DFT results

compound; symmetry; system; lab value; theory; remark; result
BiSbSnTe4; R3m, No. 160; 2D sheet, N = 2 layers; -; DFT-LDA; doubtful; CBM depth below vacuum 4.51 eV
S4SnTa; P2/m, No. 10; 2D sheet, N = 2 layers; -; DFT-LDA; -; electronic density of states near the Fermi level (within about 0.2 eV) 0.403 states/eV per atom
AgCuNi4Sn2; P4/mmm, No. 123; antimony atom occupying a tin lattice site (SbSn) (14-fold site), 25% Sb-doped; -; GGA-PBE; doubtful; "unit-cell parameter a 4.274 Å; length of lattice vector c 6.214 Å"
CsF2K; P4/mmm, No. 123; -; -; GGA-PBEsol; -; E_form -2.65 eV per atom
nisbite (NiSb2); -; (010)-oriented surface, 6.4 Å thick layer; -; r²SCAN; doubtful: it includes the strain energy of another functional's geometry; surface energy per unit area 0.91 J/m²
CdFe3O4; Fmmm, No. 69; -; -; GGA-PBE; not the ground state; magnetization M 1.16 Bohr magnetons per atom
rutile F2Zn; -; (110)-oriented surface, 13.6 Å thick layer; -; PBE0@PBE; -; ionization energy 10.67 eV
Mo; -; (001) film, about 11 Å thick, with Ti for the outermost Mo; -; GGA-PBEsol; -; electronic density of states near the Fermi level (within about 0.2 eV) 0.957 states/eV per atom
O8Si3Zr; Cmmm, No. 65; (100)-oriented surface, 9.1 Å thick layer; -; GGA-PBEsol; -; CBM depth below vacuum 4.87 eV
In3Al3SbP2As3; P31m; (10-10) surface, 12.4 Å film; -; GGA-PBE; -; ionization energy 4.97 eV
Sn2Pb5Si; Pm; -; -; GGA-PBE; -; "density 6.958 g/cc; average nearest-neighbor distance ⟨dNN⟩ 2.862 Å; unit-cell parameter a 8.302 Å; length of lattice vector b 4.759 Å; length of lattice vector c 8.362 Å; ∠(a, c) of the conventional cell 109.9 degrees"
α-quartz SiO2; P3121; (0001) surface, 5.5 Å film; bulk SiO2 (P42/mnm): optical gap = 8.75 eV (single crystal, 290 K, optical absorption threshold); HSE06@PBE; -; theoretical lowest direct band-gap energy E_dir 5.309 eV
CaCu2O3; Pmmn; -; a = 9.946, b = 4.079, c = 3.46 Å (on the paper's own axes); GGA-PBE; -; "unit-cell parameter a 4.145 Å; length of lattice vector b 10.13 Å; length of lattice vector c 3.670 Å"
GaAlO3; R3m; sheet, 2 layers; -; PBE+D3; doubtful; E_vac − EF 8.37 eV
MoS4Zr; P-6m2, No. 187; -; -; GFN1-xTB (tight binding); -; electronic density of states near the Fermi level (within about 0.4 eV) 0.203 states/eV per atom
alpha-OSn; P4/nmm, No. 129; 2D sheet, N = 4 layers; OSn (P4/nmm): ionisation energy = 4.65 eV (film, p-type, measured in air, photoelectron spectroscopy in air); DFT-LDA; -; ionization energy 4.51 eV
Ba2O6TiZr; Fm-3m, No. 225; neutral titanium on the zirconium site (TiZr), pure-element reservoirs, 40-atom supercell; -; GGA-PBEsol; -; E_form 0.89 eV
S2Se4Sn3; C2/m, No. 12; 2D sheet, N = 2 layers; -; r2SCAN+D3(BJ); -; cleavage energy 0.30 J/m²
S7SeSn3Ti; Cm, No. 8; -; -; PBE+D3(BJ); -; electron band mass 0.75 m_0
S3Se2Te3Zn8; Pm, No. 6; -; -; PET-MAD-S 1.6 (machine-learned potential); -; "Voigt–Reuss–Hill shear modulus 28.91 GPa; polycrystalline Young's modulus (Hill) 74.55 GPa; Γ-point frequency of the computational cell's topmost phonon branch 293.3 cm⁻¹; ΔE_mix vs. R3m Zn4SeTe3 and R3m Zn4SeS3 33.70 meV/atom; ν (Hill average) 0.289; vL (polycrystal) 4.367 km/s"
1:2 ordered perovskite Ba3MgNb2O9; -; titanium atom occupying a niobium lattice site (TiNb), 16.7% Ti-doped; -; vdW-DF-cx; -; "net spin magnetisation per cell 0.982 μ_B; largest on-site spin moment 0.085 μ_B"
As2Ga3P; P3m1, No. 156; beryllium atom occupying a gallium lattice site (BeGa) (next to 3 As and 1 P), 1/12 substitution; -; GGA-PBEsol; -; substitutional energy 0.58 eV
rock salt CTa; Fm-3m, No. 225; nitrogen atom occupying a carbon lattice site (NC), 1/16 substitution; -; GGA-PBE; -; "unit-cell parameter a 4.472 Å; average distance from the dopant site to its 6 nearest neighbors 2.302 Å; ΔV_atom/V_atom -0.144 %"
In2N5Sc2Y; Imm2, No. 44; -; -; MACE-MPA-0 (machine-learned potential); -; E_form -0.99 eV per atom